formula	space group	case	functional	E$_{form}$ [eV atom⁻¹]	expt.
Ba$_3$Er$_2$P$_4$S$_{16}$	Pbcn	-	B3LYP	-1.3	-
spinel CuRh$_2$S$_4$	-	-	revPBE	-0.4	-
Cr2GaC	P63/mmc	-	r2SCAN+D4	-0.1	-
perovskite SmScO$_3$	-	-	optB86b-vdW	-3.7	-
C14 TiMn$_2$	-	-	LAK	0.0	formation enthalpy = -87 kJ/mol, or -0.3 eV per atom (give or take 0.023, at 298 K, by drop calorimetry)
ZrSeS	P3m1	-	LAK	-1.6	-
seligmannite (PbCuAsS$_3$)	-	-	revPBE+D3	-0.3	-
cubic Laves phase YFe$_2$	-	-	r2SCAN0	0.1	-
BaCuSF	P4/nmm	-	HSEsol	-2.3	-
rhombohedral SbI$_3$	-	-	vdW-DF2	-0.3	formation enthalpy = -100 kJ/mol (at 298 K)
monoclinic Li2ZrO3	C2/c	-	LAK	-3.0	formation enthalpy = -1757.3 kJ/mol (298 K)
BaMn$_2$P$_2$	I4/mmm	-	PBE	-0.8	-
antifluorite Mg$_2$Sn	Fm-3m	-	PBE+D3	-0.2	formation enthalpy = -76.57 kJ/mol (antifluorite, 300 K)
cubic TiBr$_4$	-	-	optB86b-vdW	-1.2	formation enthalpy = -616.7 kJ/mol (298 K)
perovskite BaSnO$_3$	-	-	PBEsol	-2.3	-
MnNi	P4/mmm	-	PBE+D3	-0.2	-
Sm2Mn3Sb4S12	C2/m	-	vdW-DF2	-0.9	-
AlB2-type YB$_2$	P6/mmm	-	r2SCAN	-0.6	-
A15 Cr$_3$Ga	Pm-3n	-	r2SCAN+rVV10	0.0	formation enthalpy = -47.1 kJ/mol (give or take 0.019, by high-temperature direct synthesis calorimetry)
CoTiO$_3$	R-3	-	r2SCAN+U	-2.5	formation enthalpy = -1207 kJ/mol (298 K)
α-VIr	Cmmm	-	r2SCAN, corrected for spin-orbit coupling	-0.6	-
cubic FeV$_2$O$_4$	-	-	r2SCAN	-2.3	-
orthorhombic BaI$_2$	-	based on the r²SCAN-rVV10 crystal structure	RPA	-2.1	formation enthalpy = -610 kJ/mol (293 K)
cubic Rb$_2$S	-	-	PBEsol	-1.0	formation enthalpy = -362 kJ/mol (298 K, thermochemical tables)